First-principles data

PBEsol gives HfSnO4 in Cmmm ((001) biaxial strain, ε = +3%) (remark: without LO-TO splitting) a top optical phonon of 710 cm-1. PBE gives ordered Ga0.5Al1.5S3 in R3 a static permittivity of 19. r2SCAN gives Ni2Sn3O8 in C2 a net moment of 0.0 μB/atom. PBEsol gives TiWSi4 in Amm2 an energy of formation of -0.3 eV/atom. PBEsol gives Zr5C2N3 in R-3m ((0001) biaxial strain, ε = -2.4%) a density of states within about 0.2 eV of the Fermi level of 0.254 states/eV per atom, an energy relative to the unstrained cell of 23.95 meV/atom and a mean in-plane stress, positive in tension of -13.32 GPa. SevenNet-l3i5 (machine-learned potential) gives WGeSi in Cmmm ((001) biaxial strain, ε = -1.2%) an energy relative to the unstrained cell of 6.082 meV/atom and a mean in-plane stress, positive in tension of -5.786 GPa. MACE-MPA-0 (machine-learned potential) predicts that Mo2RuN3 in Cmc21 has a volume of 10 Å³/atom. r²SCAN+SOC predicts that a 2D sheet of ordered TiS1.5Se0.5 (remark: doubtful: it includes the strain energy of another functional's geometry) has an energy of formation of -1.5 eV/atom. PBE gives a 2D sheet of Cu2WS2Se2 (in-plane strain: -1.6%, biaxial) (remark: doubtful) an ionization energy of 5.5 eV. PBE+U predicts that KV4Co3O12 in R-3 has a largest spin moment on one atom of 2.670 μB. r2SCAN gives CaCdZn2O4 in Amm2 (+3% biaxial strain in the (010) plane) a hole mass (harmonic mean over directions) of 0.709 m_e. r2SCAN predicts that HNiO2 in Cmcm has a volume of 8 Å³/atom. LAK predicts that Hf3ZrNb2N6 in P3m1 (+1.2% biaxial strain in the (0001) plane) has a density of states within about 0.4 eV of the Fermi level of 0.373 states/eV per atom. PBE predicts that Fe4N in Pm-3m has a density of states within about 0.2 eV of the Fermi level of 1.010 states/eV per atom, a spin polarisation near the Fermi level of -56.81 % and a largest spin moment on one atom of 2.948 μB. In the lab, it shows an ordered moment of 2.98 μB (fcc, for Fe, 300 K, one of two Fe sublattices). mBJ gives ordered MgSn0.5Ge0.5N2 in Pc ((100) biaxial strain, ε = +1.5%) a computed band gap of 2.8 eV. PBE predicts that ordered CuIn0.75Ga0.25O2 in P2/m (at 6 gigapascals) has a mean electron mass of 0.49 m_e. r2SCAN gives CoRu3AgCd3 in P4mm (remark: doubtful: it includes the strain energy of another functional's geometry) an energy of formation of 0.3 eV/atom. GFN1-xTB (tight binding) gives 4H-Si a lowest optical phonon at the zone centre (negative if imaginary) of 76.21 cm⁻¹. PET-OMat-S (machine-learned potential) predicts that MoCoAl10 in R-3 has an elastic constant C44 of 59.57 GPa. HSE06@PBE gives ordered In0.5Ga1.5O3 in Cm (at 12 gigapascals) a computed smallest direct gap of 3.870 eV. In the lab, In0.5Ga1.5O3 (alloy, monoclinic beta-Ga2O3 type (dominant), C2/m) shows a band gap of 4.55 eV (film). PBE+D3(BJ) gives SnReS3Se in P3m1 a density of 6.546 g/cm³, a mean distance to the nearest neighbour of 2.521 Å, a lattice constant a of 3.444 Å, a lattice constant c of 11.85 Å and a mean distance from the Sn site to its 6 nearest neighbours of 2.633 Å. PBE predicts that LaYAl2O6 in P-3m1 has a volume of 13 Å³/atom. PBE predicts that Ru2Mo in C2/c has a volume of 14 Å³/atom. SevenNet-l3i5 (machine-learned potential) predicts that ordered Mg0.5Hg0.5Te in R3m has a lowest optical phonon at the zone centre (negative if imaginary) of 28.05 cm⁻¹. PBEsol gives NaLiH2 in P4/mmm (remark: without LO-TO splitting) a top optical phonon of 1012 cm-1. Tersoff (force field) gives hexagonal-diamond Ge in P63/mmc (-2% biaxial strain in the (0001) plane) a lowest optical phonon at the zone centre (negative if imaginary) of 115.4 cm⁻¹. r²SCAN+D3(BJ) predicts that Bi-II has a volume of 33 Å³/atom. Experiment gives Bi (R-3m) a volume of 34.99 Å³/atom (4 K, diffraction). PBE0@PBE predicts that MgZn3O4 in Cm (+4.5% biaxial strain in the (001) plane) has a computed band gap of 3.4 eV. In the lab, MgZn3O4 (alloy, P63mc) shows a band gap of 3.83 eV (film, optical absorption). PBEsol gives YScGaN3 in P3m1 a volume of 12 Å³/atom. PBEsol gives InNO3 in R3m (on the lattice of AgNO3) (remark: doubtful) a computed band gap of 0.7 eV. PBEsol gives LiTaO3 in Cmcm a static permittivity of 8. Measurements on LiTaO3 (LiNbO3 type, R3c) find a static permittivity of 47 (single crystal). MEAM (force field) predicts that Ni2Al in P-3m1 (biaxially strained by +2% in the (11-20) plane, cell otherwise fixed) (remark: doubtful: this method may have relaxed the cell to another structure than the given one) has an energy relative to the unstrained cell of 10.60 meV/atom and a mean in-plane stress, positive in tension of 6.909 GPa.